DFT results

With r2SCAN+rVV10, we obtain for a Mn_In center in zinc-blende indium arsenide [F-43m, cubic] (25% Mn substitution) a theoretical gap between filled and empty levels of 0.000 eV.
Calculations on NaNdSe2 [R-3m, rhombohedral] with sX-LDA yield a theoretical band gap of 2.43 eV.
Calculations on Ca8La2Y6Te15S [Cm] with rev-vdW-DF2 yield a density of states within about 0.4 eV of the Fermi level of 0.425 states/eV per atom.
Calculations on a neutral V_O center in ScMnAsO [P4/nmm, tetragonal] (32-atom supercell) with HSE06 yield a density of states within about 0.4 eV of the Fermi level of 0.203 states/eV per atom, a spin polarisation near the Fermi level of -13.84 % and a largest spin moment on one atom of 4.288 μB.
Calculations on the (10-10) surface of EuCdSn [P63mc] (8.5 Å film) with HISS yield a work function of 4.49 eV.
With r2SCAN, we obtain for the (110) surface plane of B2 GdAl [Pm-3m, cubic] (d_slab = 5.1 Å) a net magnetic moment of 3.92 μB/atom.
Calculations on Mg6Pt8ZnCd [Cmmm, orthorhombic] with PBEsol yield a density of states within about 0.4 eV of the Fermi level of 0.234 states/eV per atom and an energy of mixing from Mg3Pt4Zn and Mg3Pt4Cd in the I4/mmm structure of 4.695 meV/atom.
With PBEsol, we obtain for the (001) surface plane of CaIr4Si2 [P42/mnm, tetragonal] (d_slab = 7.6 Å) a density of states within about 0.2 eV of the Fermi level of 0.829 states/eV per atom.
With HSE06, we obtain for the (10-10) surface plane of beryllium nitride [P63/mmc, hexagonal] (d_slab = 9.8 Å) a theoretical band gap of 3.95 eV. In experiments on Be3N2 (Ia-3), the band gap is 3.8 eV (film, ellipsometry).
Calculations on the (100) surface plane of TiPtAuCu [I-4m2, tetragonal] (d_slab = 11.7 Å) with MGGAC (remark: doubtful) yield a density of states within about 0.2 eV of the Fermi level of 0.720 states/eV per atom.
With mTASK, we obtain for the (100) surface plane of MgCd2S2Se [Imm2, orthorhombic] (d_slab = 6.2 Å) an electron affinity of 2.44 eV.
Calculations on the (110) surface plane of Heusler ScPd2Al (d_slab = 8.9 Å) with vdW-DF-cx yield a work function of 3.72 eV.
With HSE06, we obtain for the (110) surface plane of Mg4In3Ga2 [C2/m, monoclinic] (d_slab = 8.0 Å) (remark: doubtful: it includes the strain energy of another functional's geometry) a surface energy of 0.57 J/m2.
With vdW-DF-C09, we obtain for an atomically thin sheet of Sn2PtS5Se [Cm, monoclinic] (number of layers: 2) a theoretical smallest direct gap of 1.423 eV.
Calculations on a Cl_F center in CsHF [C2/m, monoclinic] (1 out of 8) with PBEsol yield a mean distance from the doped site to its nearest neighbour of 2.735 Å and a change in volume per atom of 8.231 %.
With r2SCAN+SOC, we obtain for Bi substituting for In in InTe [Fm-3m] (1 in 16) (remark: doubtful: it includes the strain energy of another functional's geometry) a substitution energy of 0.64 eV.
Calculations on Zr6PdIn [Pm-3, cubic] with PBEsol yield a density of states within about 0.4 eV of the Fermi level of 1.043 states/eV per atom.
With HSE06, we obtain for the (101) surface plane of ordered IrIn0.2Ga0.8 [P4/mmm, tetragonal] (d_slab = 11.8 Å) a work function of 4.07 eV.
Calculations on Zn8In8PO19 [R3m, rhombohedral] with PBEsol yield a largest spin moment on one atom of 0.292 μB.
With r2SCAN, we obtain for the (110) surface plane of MgScRhZn [F-43m, cubic] (d_slab = 4.5 Å) a density of states within about 0.2 eV of the Fermi level of 0.931 states/eV per atom.
With BEEF-vdW, we obtain for the (110) surface plane of CsVCl6 [F-43m, cubic] (d_slab = 14.2 Å) an ionization energy of 7.41 eV.
With HSE12s, we obtain for the (010) surface plane of scrutinyite (lead dioxide) (d_slab = 11.9 Å) an ionization energy of 8.71 eV.
With PET-OMAD-S (machine-learned potential), we obtain for Au2Sn2Sb [Cmc21, orthorhombic] (remark: without LO-TO splitting) a highest zone-center phonon frequency of 163 cm-1.
With vdW-DF-cx, we obtain for the (10-10) surface plane of LaPdCd [P-62m, hexagonal] (d_slab = 19.8 Å) a work function of 2.41 eV.
Calculations on a Cs_K center in potassium perrhenate [C2/c, monoclinic] (1 out of 4) with GW (G0W0 from r2SCAN) yield a theoretical widest gap near the Fermi level of 7.175 eV and a theoretical gap between filled and empty levels of 7.175 eV.
Calculations on a Sb_Bi center in UBi2O6 [P-3m1, trigonal] (1 out of 8) with AK13 yield a theoretical widest gap near the Fermi level of 1.465 eV and a theoretical gap between filled and empty levels of 1.465 eV.
With HSE06, we obtain for a neutral V_Y center in Mg3Y3PtPd2 [P31m, trigonal] (54-atom supercell) a density of states within about 0.4 eV of the Fermi level of 0.557 states/eV per atom.
With r2SCAN+D3(BJ)-ATM, we obtain for a neutral V_As center (site 2 of 2) in Y4BiAs2Se [P2/m, monoclinic] (32-atom supercell) a density of states within about 0.4 eV of the Fermi level of 0.307 states/eV per atom.
Calculations on a neutral S vacancy (site 4 of 6) in Zn7S6Te [R3m] (42-atom cell, from the pure elements) with HSE06 (remark: doubtful: it includes the strain energy of another functional's geometry) yield a formation energy of 3.95 eV.
Calculations on an atomically thin sheet of Bi5SbS3Te6 [Cm, monoclinic] (number of layers: 2) with rVV10 (remark: doubtful: the gap is so narrow that the bands may be inverted) yield a hole mass (harmonic mean over directions) of 0.390 m_e.
With PBEsol, we obtain for a Mg_Ag center in AgCuGa4 [P4/mmm, tetragonal] (1 out of 4) a density of states within about 0.4 eV of the Fermi level of 0.309 states/eV per atom.
Calculations on the (111) surface of NpH2 [Fm-3m] (8.9 Å film) with r2SCAN (remark: not the ground state) yield a net magnetic moment of 1.32 μB/atom.